DFT results

With DFT (PBEsol), we obtain for D022 Ni3V a resistivity ρ at 300 K of 13.8 uOhm cm.

With DFT (r2SCAN), we obtain for ThYB2N2 (No. 38) a resistivity ρ at 300 K of 11.4 uOhm cm.

Calculations on CaRh2B2 (Fddd) with DFT (r2SCAN) yield a resistivity ρ at 300 K of 38.8 uOhm cm.

Calculations on AlYSi (No. 187) with DFT (r2SCAN) yield a resistivity ρ at 300 K of 27.1 uOhm cm.

With DFT (r2SCAN), we obtain for ThBN (No. 63) a resistivity ρ at 300 K of 15.6 uOhm cm.

With DFT (r2SCAN), we obtain for MoGeSi (P4/nmm) a resistivity ρ at 300 K of 14.9 uOhm cm.

Calculations on AlB2-type ZrB2 with DFT (PBEsol) yield a resistivity ρ at 300 K of 4.8 uOhm cm. When it is measured, the resistivity is 9 μΩ cm (C32, 293 K).

Calculations on delafossite PdCoO2 (No. 166) with DFT (r2SCAN) yield a resistivity ρ at 300 K of 5.2 uOhm cm. Experimentally, PdCoO2 (R-3m) has a resistivity of 3.65 μΩ cm (in the basal plane, 300 K, four top contacts).

Calculations on Zr3CON (Imm2) with DFT (PBEsol) yield a resistivity ρ at 300 K of 15.9 uOhm cm.

Calculations on RhYGeH2 (No. 194) with DFT (r2SCAN) yield a resistivity ρ at 300 K of 39.4 uOhm cm.

With DFT (PBEsol), we obtain for delta′-Ti2N (I41/amd) a resistivity ρ at 300 K of 31.9 uOhm cm.

With DFT (r2SCAN), we obtain for D019 GaTi3 a resistivity ρ at 300 K of 51.7 uOhm cm.

Calculations on Al4RhLaSi2 (No. 123) with DFT (PBEsol) yield a resistivity ρ at 300 K of 32.6 uOhm cm.

Calculations on Ni2Po2Cl (No. 166) with DFT (r2SCAN) yield a resistivity ρ at 300 K of 25.5 uOhm cm.

With DFT (r2SCAN), we obtain for In5PtLa3 (No. 189) a resistivity ρ at 300 K of 78.5 uOhm cm.

Calculations on RhTh2Si3 (No. 44) with DFT (PBEsol) yield a resistivity ρ at 300 K of 41.1 uOhm cm.

With DFT (r2SCAN), we obtain for Ag3Pd2Sr (No. 38) a resistivity ρ at 300 K of 7.0 uOhm cm.

Calculations on GaOsRuV (No. 216) with DFT (PBEsol) yield a resistivity ρ at 300 K of 22.2 uOhm cm.

With DFT (PBEsol), we obtain for rock-salt ScAs (No. 225) a resistivity ρ at 300 K of 14.2 uOhm cm. Measurements on it find a resistivity of 219 μΩ cm (powder, 300 K, four-lead).

With DFT (r2SCAN), we obtain for AlTcZr2 (No. 123) a resistivity ρ at 300 K of 22.8 uOhm cm.

With DFT (r2SCAN), we obtain for AlPd2Li (No. 225) a resistivity ρ at 300 K of 6.0 uOhm cm.

Calculations on ThSbTe (No. 129) with DFT (r2SCAN) yield a resistivity ρ at 300 K of 31.3 uOhm cm.

Calculations on ordered Na0.5Li0.5Bi (No. 123) with DFT (PBEsol) yield a resistivity ρ at 300 K of 15.2 uOhm cm.

Calculations on MoP2 (No. 36) with DFT (PBEsol) yield a resistivity ρ at 300 K of 41.1 uOhm cm. Measurements on it find a resistivity of 25.78 μΩ cm (orthorhombic Cmc21, single crystal, 300 K, four-probe resistivity).

Calculations on OsAcSi3 (No. 107) with DFT (r2SCAN) yield a resistivity ρ at 300 K of 35.2 uOhm cm.

Calculations on Tl2Rh4MgSc (No. 123) with DFT (r2SCAN) yield a resistivity ρ at 300 K of 9.5 uOhm cm.

Calculations on CaCu5-type Cu5Sr with DFT (r2SCAN) yield a resistivity ρ at 300 K of 10.4 uOhm cm.

Calculations on NiCuSb2 (P-3m1) with DFT (r2SCAN) yield a resistivity ρ at 300 K of 9.2 uOhm cm.

Calculations on Zr2NaCS2 (No. 164) with DFT (PBEsol) yield a resistivity ρ at 300 K of 28.9 uOhm cm.

With DFT (PBEsol), we obtain for δ-HfN a resistivity ρ at 300 K of 11.0 uOhm cm. Measurements on HfN (Fm-3m) find a resistivity of 33 μΩ cm (fcc).

With DFT (r2SCAN), we obtain for ordered LiMg0.5Cd0.5 (No. 225) a resistivity ρ at 300 K of 8.1 uOhm cm.

Calculations on Ca2IrH6 (Fm-3m) with DFT (PBEsol) yield a resistivity ρ at 300 K of 22.0 uOhm cm.